Computed values

| Formula | Space group | Case | Method | Remark | Result | measured |
|---|---|---|---|---|---|---|
| GaAlP$_2$ (11$\bar{2}$0) | R3m | slab thickness = 7.8 Å | PBE | - | ionisation energy 5.58 eV | - |
| Al3NO3 | R-3m | neutral N interstitial, 28-atom cell | RPBE | - | net spin magnetisation per cell 1 μB; largest atomic spin magnetic moment 0.452 μB | - |
| CaNiZnP$_2$ (100) | I$\bar{4}$m2 | slab thickness = 7.7 Å | PBEsol | doubtful | density of states within about 0.2 eV of the Fermi energy 0.491 states/eV per atom | - |
| SnGe$_5$Si$_2$ | P3m1 | neutral Ge vacancy (next to 4 Si), 32-site supercell, all Δμ = 0 relative to the elemental phases | PET-OMat-S (machine-learned potential) | - | formation enthalpy 2.52 eV | - |
| YSc (11$\bar{2}$0) | P$\bar{6}$m2 | slab thickness = 6.9 Å | LDA | doubtful: it includes the strain energy of another functional's geometry | surface formation energy 1.25 J m-2 | - |
| LiPt2Sn | P63/mmc | (10-10) surface, 11.7 Å film | r²SCAN+SOC | - | WF 4.58 eV | - |
| ZrO$_2$ (100) | P4$_2$/nmc | slab thickness = 9.0 Å | PW91 | - | calculated band-gap energy 3.01 eV | bulk ZrO2 (tetragonal, P42/nmc): band gap 5.8 eV |
| InI (001) | Cmcm | slab thickness = 7.0 Å | HSE06@PBE | - | calculated band-gap energy 2.52 eV | - |
| B31 NiSi (001) | - | slab thickness = 8.4 Å | SevenNet-l3i5 (machine-learned potential) | - | surface formation energy 1.65 J m-2 | - |
| TaSiC$_2$ | P3m1 | neutral Ta vacancy (site 2 of 3), 36-site supercell, all Δμ = 0 relative to the elemental phases | LDA | - | formation enthalpy 4.27 eV | - |
| TiTaRe$_2$ (110) | Fm$\bar{3}$m | slab thickness = 6.7 Å | PBE | - | WF 4.74 eV | - |
| GeSi$_9$ | R3m | neutral Si-on-Ge antisite, 40-atom host supercell, Ge-rich regime | PET-OMat-S (machine-learned potential) | - | formation enthalpy -0.08 eV | - |
| TaW2Mo2 | I4/mmm | - | PBE | - | lowest ω$_{opt}$(Γ) (< 0 if imaginary) 109.2 cm^-1 | - |
| HgZnSSe (11$\bar{2}$0) | P3m1 | slab thickness = 6.1 Å | rSCAN | doubtful: it includes the strain energy of another functional's geometry | surface formation energy 0.27 J m-2 | - |
| β-MgCl2 | P-3m1 | sheet, 4 layers | LDA | - | calculated smallest direct gap 5.004 eV | bulk MgCl2 (R-3m): band gap 9.2 eV |
| β-ZrNCl | - | - | LDA (VWN) | - | hole effective mass (harmonic mean over directions) 0.893 m_0 | - |
| BN (110) | F$\bar{4}$3m | slab thickness = 8.9 Å | HSE06 | - | conduction band minimum below the vacuum level 3.85 eV | BN (cubic, F-43m): electron affinity -0.3 eV |
| ReSTe | I$\bar{4}$m2 | neutral Te vacancy, 24-site supercell | PBE0 | - | calculated E$_{gap}$ (HOMO-LUMO) 0.000 eV | - |
| Hf$_4$CN$_3$ (010) | C2/m | slab thickness = 4.8 Å | PBE | - | mean nearest-neighbour (NN) spacing 2.217 angstrom; film thickness t from the outermost nuclear positions 3.292 angstrom; minimum distance between any two atoms 2.199 angstrom | - |
| InGaAlSb$_3$ (010) | Imm2 | slab thickness = 4.4 Å | PBEsol | - | conduction band minimum below the vacuum level 4.06 eV | - |
| Cs$_2$HfS$_3$ (010) | P2$_1$/m | slab thickness = 3.9 Å | PBEsol | - | ionisation energy 4.61 eV | - |
| Ta$_2$O$_5$ (110) | Cmmm | slab thickness = 11.1 Å | HSE06@PBE | - | conduction band minimum below the vacuum level 3.57 eV | Ta2O5 (phase not stated): electron affinity 3.3 eV |
| SrMg$_2$CO (11$\bar{2}$0) | P3m1 | slab thickness = 5.6 Å | PBEsol | - | WF 3.13 eV | - |
| tetragonal scheelite BiVO$_4$ | I4$_1$/a | - | PBEsol | - | volume per atom 12.6 Å3/atom | BiVO4 (Pbcn): volume 13.51 Å³/atom (diffraction) |
| PtTe | R$\bar{3}$m | Bi-for-Te substitution, substituted fraction x = 1/14 | r²SCAN | doubtful: it includes the strain energy of another functional's geometry | substitutional energy 0.36 eV | - |
| Mg$_2$SnSiN$_4$ (100) | I$\bar{4}$ | slab thickness = 4.7 Å | HSE06 | - | conduction band minimum below the vacuum level 3.14 eV | - |
| Sr$_2$CaMgC$_4$O$_{12}$ | Pm | - | r²SCAN | - | mean bond length at the Ca site for 7-fold coordination 2.467 angstrom; mean bond length at the Mg site for 7-fold coordination 2.227 angstrom | - |
| In$_2$GaP$_3$ (100) | I$\bar{4}$m2 | slab thickness = 6.1 Å | PBEsol+D3(BJ) | - | calculated smallest direct gap 0.806 eV | - |
| beta-TiCl$_3$ | P6$_3$/mcm | - | rev-vdW-DF2 | doubtful | density of states within about 0.4 eV of the Fermi energy 0.491 states/eV per atom | - |
| SnReS$_4$ | P$\bar{6}$m2 | Se-for-S substitution (next to 3 Re), substituted fraction x = 1/16 | r²SCAN | - | density of states within about 0.4 eV of the Fermi energy 0.312 states/eV per atom | - |
| CdZnSSe | P3m1 | Bi-for-Se substitution (next to 3 Cd and 1 Zn), substituted fraction x = 1/8 | PBE | - | cell length a 4.101 angstrom; unit-cell parameter c 13.86 angstrom; average distance from the dopant site to its 4 nearest neighbors 2.777 angstrom; change in cell volume per atom 1.557 % | - |
| Nb | Im-3m | Ta substituting for Nb, 1 in 32 | PBE | - | cell length a 3.309 angstrom; average distance from the dopant site to its 8 nearest neighbors 2.874 angstrom; change in cell volume per atom 0.034 % | - |